{"compound": "theta-CuGa2", "space_group": "P4/mmm", "method": "DFT (LDA)", "theoretical VBM–CBM gap [eV]": 0.00}
{"compound": "InY2AlN4(11-20) surface", "space_group": "P3m1", "system": "3.6 Å thick film", "method": "HSE06@PBE", "theoretical VBM–CBM gap [eV]": 2.41}
{"compound": "Mg9Zn2CdO12", "space_group": "C2/m", "method": "DFT (PBE)", "theoretical VBM–CBM gap [eV]": 2.76}
{"compound": "SnGeSTe", "space_group": "R3m", "method": "HSE06@PBE", "theoretical VBM–CBM gap [eV]": 0.26}
{"compound": "CsGaTe2", "space_group": "C2/c", "method": "DFT (PBE)", "theoretical VBM–CBM gap [eV]": 1.46}
{"compound": "CoNi3B2", "space_group": "Fmm2", "system": "(110) surface, 3.6 Å film", "method": "DFT (PBE)", "theoretical VBM–CBM gap [eV]": 0.00}
{"compound": "GaAlAsSb(11-20) surface", "space_group": "P3m1", "system": "8.4 Å thick film", "method": "DFT (PBE)", "theoretical VBM–CBM gap [eV]": 1.05}
{"compound": "SnCuO2", "space_group": "P4mm", "method": "DFT (PBEsol)", "theoretical VBM–CBM gap [eV]": 0.00}
{"compound": "BN", "space_group": "P-6m2", "system": "sheet, 1 layer", "method": "LDA (VWN)", "theoretical VBM–CBM gap [eV]": 4.54, "lab value": "BN (P-6m2): optical gap 5.83 eV (film, 1 layer, UV-vis absorption)"}
{"compound": "Zn4SSeTe2", "space_group": "Pm", "method": "PBE0@PBE", "theoretical VBM–CBM gap [eV]": 2.79}
{"compound": "CaSn3Se3S", "space_group": "Pm-3m", "method": "DFT (r2SCAN)", "theoretical VBM–CBM gap [eV]": 0.00}
{"compound": "InGaAl2O6", "space_group": "Cm", "method": "vdW-DF-C09", "theoretical VBM–CBM gap [eV]": 2.28}
{"compound": "O3-type NaCrS2", "space_group": "R-3m", "system": "(11-20) surface, 7.1 Å film", "method": "DFT (PBEsol)", "remark": "doubtful: the gap is so narrow that the bands may be crossed or inverted", "theoretical VBM–CBM gap [eV]": 0.04}
{"compound": "1T-tin diselenide", "system": "sheet, 2 monolayers", "method": "PBEsol+D3", "theoretical VBM–CBM gap [eV]": 0.62, "lab value": "SnSe2 (P-3m1): band gap 1.03 eV (n-type)"}
{"compound": "Al2SeS", "space_group": "P6_3mc", "system": "sheet, 2 monolayers", "method": "r2SCAN+rVV10", "theoretical VBM–CBM gap [eV]": 1.97}
{"compound": "YAlN2(11-20) surface", "space_group": "P3m1", "system": "5.2 Å thick film", "method": "PBE0@PBE", "theoretical VBM–CBM gap [eV]": 3.11}
{"compound": "Mg3CdO4", "space_group": "P-43m", "method": "HSE03", "theoretical VBM–CBM gap [eV]": 3.37}
{"compound": "GaAl2P3(11-20) surface", "space_group": "P3m1", "system": "3.9 Å thick film", "method": "hybrid DFT (HSE06)", "theoretical VBM–CBM gap [eV]": 2.87}
{"compound": "Zn2TeSe", "space_group": "C2", "method": "PBE+D3", "theoretical VBM–CBM gap [eV]": 0.98, "lab value": "ZnSe0.5Te0.5 (alloy, F-43m): band gap 2.12 eV"}
{"compound": "2H-WS2", "space_group": "P63/mmc", "system": "sheet, 3 layers", "method": "HSE06@PBE", "theoretical VBM–CBM gap [eV]": 1.74, "lab value": "WS2 (P63/mmc): band gap 2.43 eV (film, 1 layer, UPS and inverse photoemission)"}
{"compound": "In4Al3GaO12", "space_group": "R3", "method": "hybrid DFT (HSE06)", "theoretical VBM–CBM gap [eV]": 3.75}
{"compound": "CdZnO2(010) surface", "space_group": "Pmc2_1", "system": "18.2 Å thick film", "method": "HSE06@PBE", "theoretical VBM–CBM gap [eV]": 1.45}
{"compound": "chromium sulfide bromide", "space_group": "Pmmn", "system": "sheet, 2 monolayers", "method": "hybrid DFT (HSE06)", "theoretical VBM–CBM gap [eV]": 1.83, "lab value": "CrSBr (Pmmn): optical gap 1.33 eV (film, 3 layers, 4 K, micro-photoluminescence)"}
{"compound": "Ge2SiN4", "space_group": "P2_1/m", "method": "DFT (PBE)", "theoretical VBM–CBM gap [eV]": 2.80}